Calculated properties

When Pt₂PdS₆ [P-31m, #162] is calculated with HSE06+D3, the volume is 16.6 Å³ per atom.

When ReVO₄ [C2/m, #12] is calculated with r2SCAN meta-GGA, the volume is 10.3 Å³ per atom.

We ran r2SCAN+rVV10 on TlCsF₃ [R-3, #148] and found that its volume is 21.2 Å³ per atom.

We ran r2SCAN+rVV10 on Ba2SrWO6 [C2/m] and found that its volume is 15.7 Å³ per atom.

When CrNaCl₃ [Cc, #9] is calculated with r2SCAN+U, the volume is 22.9 Å³ per atom.

When LiCsTe [Cmce, #64] is calculated with r2SCAN meta-GGA, the volume is 39.2 Å³ per atom.

We ran r2SCAN+D4 on NbLaSe₂Br₅ [F222, #22] and found that its volume is 34.3 Å³ per atom.

When GdAgCs₂Br₆ [Fm-3m, #225] is calculated with r2SCAN meta-GGA, the volume is 36.2 Å³ per atom.

We ran DFT (PBE) on rubidium tetrachloromanganate(II) [I4/mmm, #139] and found that its volume is 30.2 Å³ per atom. Experimentally, it has a volume of 29.40 Å³/atom (diffraction).

We ran DFT (PBE) on Re₄PrSi₂ [Pnnm, #58] and found that its volume is 16.7 Å³ per atom.

When LiB2O2N [I-4m2] is calculated with r2SCAN meta-GGA, the volume is 6.7 Å³ per atom.

When CoVB [P-62m, #189] is calculated with DFT (PBE), the volume is 9.5 Å³ per atom.

When AlNaSiS₄ [I-4, #82] is calculated with HSEsol, the volume is 23.6 Å³ per atom.

When caesium dichlorobromide [Pa-3, #205] is calculated with r2SCAN+rVV10, the volume is 36.5 Å³ per atom.

When AuCs₃O₂ [Ibam, #72] is calculated with r2SCAN+rVV10, the volume is 28.3 Å³ per atom. As measured, AuCs3O2 (P21/c) has a volume of 28.83 Å³/atom (diffraction).

When LuW4B4 [Immm] is calculated with r2SCAN meta-GGA, the volume is 11.6 Å³ per atom.